When NiSi4Zr3 [Pm, #6] is calculated with SevenNet-0 (machine-learned potential), the cell volume per atom is 16.9 Å³/atom.

When rock-salt CV is calculated with DFT-PBE, the cell volume per atom is 9.0 Å³/atom. As measured, it has a volume of 9.14 Å³/atom (diffraction).

When WMoN [R3m] (at 6 GPa) is calculated with AM05, the cell volume per atom is 11.7 Å³/atom.

We ran WC on CGePb [P3m1, #156] and found that its cell volume per atom is 19.7 Å³/atom.

We ran PET-MAD-S 1.6 (machine-learned potential) on O3-NaCoO2 [R-3m] and found that its cell volume per atom is 9.3 Å³/atom.

When NaLiNi4O6 [P-3m1] is calculated with MACE-MPA-0 (machine-learned potential), the cell volume per atom is 9.6 Å³/atom.

We ran DFT-r2SCAN on antifluorite Li2Te (1 GPa) and found that its cell volume per atom is 22.1 Å³/atom. In the lab, Li2Te (Fm-3m) at ambient pressure shows a volume of 22.93 Å³/atom (diffraction).

We ran DFT-PBE on AlBr6K2Tl [Fm-3m, #225] and found that its cell volume per atom is 37.0 Å³/atom.

When MgZnSSe [P3m1] (-1% biaxial strain in the (0001) plane) is calculated with MACE-MPA-0 (machine-learned potential), the cell volume per atom is 23.3 Å³/atom.

When MnN2Si [Pna21, #33] (under biaxial strain of -0.5% in the (010) plane) is calculated with DFT-PBEsol, the cell volume per atom is 10.3 Å³/atom. As measured, unstrained MnN2Si (Pna21) has a volume of 10.83 Å³/atom (diffraction).

We ran MEAM (force field) on rock-salt NTi (under biaxial strain of +2% in the (110) plane) and found that its cell volume per atom is 9.8 Å³/atom. Experimentally, unstrained NTi (Fm-3m) has a volume of 9.49 Å³/atom (diffraction).

When Ba4Ti3O10 [Cmce] (+1.2% uniaxial strain along [010]) is calculated with rigid-ion Morse (force field) (remark: doubtful), the cell volume per atom is 14.0 Å³/atom.

When AlB2N3 [P63/mmc, #194] (3 GPa) is calculated with SevenNet-l3i5+D3(BJ) (machine-learned potential), the cell volume per atom is 10.0 Å³/atom.

When GeO6Si2 [C222, #21] (under biaxial strain of +2.4% in the (100) plane) is calculated with DFT-r2SCAN, the cell volume per atom is 14.8 Å³/atom.

We ran SevenNet-l3i5+D3(BJ) (machine-learned potential) on AlIn2N3 [P3m1, #156] and found that its cell volume per atom is 13.9 Å³/atom.

When AlAuCu2 [Fm-3m, #225] (5 GPa) is calculated with DFT-PBEsol, the cell volume per atom is 13.2 Å³/atom.